Calculated properties

crystal  symmetry  system  experiment  theory  remark  result
monoclinic Rh$_3$Cu$_6$InSn$_2$  C2/m  -  -  r²SCAN+D3(BJ)-ATM  -  average volume per atom 14 A^3/atom
tetragonal HfGeS  P4/nmm  -  -  PBEsol  -  compression modulus 139 GPa
scheelite-type BaWO$_4$  I4$_1$/a  (001) in-plane biaxial strain of -1%  unstrained BaWO4 (I41/a): refractive index 1.84  r²SCAN  -  lowest zone-centre optic mode frequency (negative when imaginary) 60.08 cm⁻¹; relative permittivity ε$_r$ (electronic contribution, averaged over directions) 3.283; directionally averaged long-wavelength refractive index 1.812; Δn (n$_e$ − n$_o$) 0.000
tetragonal CdLa$_3$Y$_2$  P4/mmm  -  -  SevenNet-0 (machine-learned potential)  -  average volume per atom 34 A^3/atom
tetragonal ScTa$_2$Ru$_3$  P4/mmm  -  -  PET-OMAD-S (machine-learned potential)  without LO-TO splitting  highest optical phonon frequency at Γ 284 cm⁻¹
LaCo2Al  R-3m  -  -  HSE12s  -  lowest zone-centre optic mode frequency (negative when imaginary) -91.97 cm⁻¹
orthorhombic Cs$_4$Br$_2$IClF$_4$  Amm2  -  -  LDA  -  average volume per atom 27 A^3/atom
HgZnSeS  Cc  +2.4% uniaxial strain along [010]  -  Stillinger-Weber (force field)  -  strain energy per atom 3.293 meV/atom; uniaxial stress σ (positive in tension) 1.814 GPa